DFT results

crystal  space group  system  experimental value  functional  remark  bulk modulus [GPa]
Co4NiSi10  R-3m  -  -  MACE-MPA-0 (machine-learned potential)  -  188
alpha-titanium  P6₃/mmc  -  bulk modulus 114 GPa (hcp alpha phase, compression experiment)  rev-vdW-DF2  -  118
La1 O8 Ta2 Y1  P2  -  -  SevenNet-l3i5 (machine-learned potential)  -  123
Br2 Cs1 I1 Pb1  Imma  chemically ordered, C2/m  -  PET-OMat-S (machine-learned potential)  -  18
Al6 As1 Sb5  Cm  -  -  PET-MAD-S 1.6 (machine-learned potential)  -  53
MgZnSe2  P3m1  -  -  SevenNet-0 (machine-learned potential)  -  50
Sn2Si6CGe7  P3m1  -  -  PET-OMat-S (machine-learned potential)  -  67
F1 Sc1 Te3 Zn2  P6̄m2  -  -  PET-MAD-S 1.6 (machine-learned potential)  -  68
Co1 H5 Li1 Sc1  P4/nmm  -  -  PBE  -  50
C6 Ge1 Si5  P3m1  -  -  PET-OMAD-S+D3(BJ) (machine-learned potential)  -  214
gallium antimonide-I  -  -  bulk modulus 57 GPa  LDA  -  56
O5 Sn1 W1  C2  -  -  PET-OMat-S+D3(BJ) (machine-learned potential)  -  129
Cd3 Hg1 S4  P4̄3m  at the lattice parameters of Cd₃HgSe₄  -  PET-OMAD-S (machine-learned potential)  -  32
rock-salt silver bromide  Fm3̄m  -  bulk modulus 40.5 GPa (rock salt, single crystal, 300 K, adiabatic, from single-crystal elastic constants, ultrasonic pulse)  PBE+D3  -  44
B1 tantalum carbide  -  -  bulk modulus 330 GPa  PBEsol  -  345
Cr3 Mo3 N8 Nb2  Pm  -  -  MACE-MPA-0 (machine-learned potential)  not the ground state; doubtful: it relaxed to a cell whose proportions differ from the given one's by over 8%  246